Task: estimate the DFT-LDA result for AlBNAs (space group P3m1).
Answer: calculated direct gap Eg,dir 0.465 eV

Task: estimate the vdW-DF-C09 result for Sn2GeSiO8 (space group Pmmm) (-1.6% uniaxial strain along [100]).
Answer: electron effective mass 0.20 m_0

Task: estimate the GGA-PBEsol result for cubic WO3 ((001) biaxial strain, ε = +1.5%).
Answer: density ρ 6.849 g/cm3, mean nearest-neighbour (NN) spacing 1.910 Å, minimum first-shell distance around O 1.894 Å, largest O–ligand distance in the first coordination shell 1.926 Å and ε⊥ (normal to the (001) plane) -0.203 %
Experimentally, unstrained WO3 (P21/c) has a density of 7.16 g/cm³ (specific gravity).

Q: What does GGA-PBEsol give for ScInGa2O6 (space group #164)?
A: The static k value is 18.0.

Task: estimate the HSE06@PBE result for BaCaHfZrO6 (space group #216).
Answer: calculated energy band gap 5.28 eV

Task: estimate the DFT-LDA result for Cs2YAsSe (space group #187) (remark: doubtful: the gap is so narrow that the bands may be crossed or inverted).
Answer: calculated energy band gap 0.09 eV

Q: What does MS2 give for Cr3B4 (space group #71) ((100) biaxial strain, ε = +4.5%)?
A: The average volume per atom is 8.3 Å³/atom.
As measured, unstrained Cr3B4 (Immm) has a volume of 8.20 Å³/atom (diffraction).

Q: What does HSE give for InAlPSb (space group #25) ((010) in-plane biaxial strain of +1.5%, no out-of-plane cell relaxation)?
A: The calculated energy band gap is 0.78 eV.